[LDA] SrSnTe2 (space group R-3m, no. 166): V/N = 33.2 A^3/atom
[r²SCAN] KCdP (space group P6_3/mmc, no. 194): V/N = 27.7 A^3/atom
[HSE06] AgCuGa2Se4 (space group I-4, no. 82), 6 GPa: V/N = 21.8 A^3/atom
[LDA] Hf2ZrS3Se3 (space group P3m1, no. 156), 1 GPa: V/N = 21.5 A^3/atom
[PBEsol] Sc2SbSe (space group P4/mmm, no. 123): V/N = 22.2 A^3/atom
[PBEsol] Cr6N (space group P-31m, no. 162): V/N = 10.5 A^3/atom
[PBEsol] cesium hexachloroniobate(V) (CsNbCl6) (space group R-3, no. 148), 8 GPa: V/N = 21.7 A^3/atom
[PET-OMat-S (machine-learned potential)] TiTa2Mo5 (space group I4/mmm, no. 139): V/N = 16.3 A^3/atom
[PBEsol] MgCdCo2O4 (space group R3m, no. 160) (remark: not the ground state): V/N = 12.3 A^3/atom
[r²SCAN] InAl3N3As (space group Pm, no. 6), 4 GPa: V/N = 13.7 A^3/atom
[HSE12s] CaRuSn (space group P4/nmm, no. 129): V/N = 23.8 A^3/atom
[r²SCAN] Hf2CS (space group R-3m): V/N = 15.1 A^3/atom
[r²SCAN+rVV10] Ag2PbO2 (space group C2/c): V/N = 17.1 A^3/atom [expt.: volume = 17.30 Å³/atom (diffraction)]
[PBEsol] La4Se3SCl4 (space group Pm, no. 6), (001) biaxial strain, ε = +2.4%: V/N = 24.6 A^3/atom
[PET-MAD-S 1.6 (machine-learned potential)] RbNa2F3 (space group Immm, no. 71): V/N = 16.0 A^3/atom
[PET-OMAD-S (machine-learned potential)] Ag3In3Te5Se (space group Cm): V/N = 25.4 A^3/atom
[PBEsol] Mg3MnFe2Pt6 (space group Cmmm, no. 65) (remark: not the ground state; doubtful: it relaxed to a cell whose proportions differ from the given one's by over 8%): V/N = 14.5 A^3/atom
[MACE-MPA-0 (machine-learned potential)] HfTa2Ge2Si4 (space group C222): V/N = 15.5 A^3/atom
[PBEsol] Ba2Cr2OSe2F2 (space group I4/mmm) (remark: not the ground state): V/N = 18.4 A^3/atom
[r²SCAN] MgCu2Zn2O5 (space group R3m): V/N = 11.6 A^3/atom
[HSE06] ordered Hf0.5Zr0.5Mo2 (space group F-43m, no. 216): V/N = 17.9 A^3/atom
[PET-OMat-S (machine-learned potential)] CaInAl (space group P-62m, no. 189): V/N = 25.3 A^3/atom
[PET-OMat-S (machine-learned potential)] Ir5RhSi4 (space group C2/m, no. 12), (001) biaxial strain, ε = +1.2%: V/N = 14.7 A^3/atom
[PBEsol] CaTaO3 (space group P4/mbm, no. 127): V/N = 12.2 A^3/atom
[PBEsol] dipotassium ditelluride (KTe) (space group Pbam, no. 55), (001) biaxial strain, ε = -2.4%: V/N = 32.9 A^3/atom [expt.: unstrained KTe (P63/mmc): volume = 42.70 Å³/atom (diffraction)]
[vdW-DF-cx] Ba2SrCaAu (space group P4/mmm): V/N = 45.4 A^3/atom
[AFQMC] rock-salt TlBr (space group Fm-3m): V/N = 36.6 A^3/atom [expt.: TlBr (Pm-3m): volume = 31.52 Å³/atom (diffraction)]
[PET-OMAD-S (machine-learned potential)] NaLiTeO4 (space group I-4, no. 82), +1.6% uniaxial deformation along [110]: V/N = 16.8 A^3/atom
[MACE-MPA-0 (machine-learned potential)] CrB-type yttrium monosilicide, (100) biaxial strain, ε = +3%: V/N = 22.7 A^3/atom
[vdW-DF2] Li2TiN2 (space group P-3m1): V/N = 9.2 A^3/atom
[r²SCAN+D3(BJ)-ATM] Na2Cu2SSe (space group Amm2): V/N = 22.2 A^3/atom
[r²SCAN] CoAlGe (space group P4/nmm, no. 129), (110) biaxial strain, ε = +1%: V/N = 14.3 A^3/atom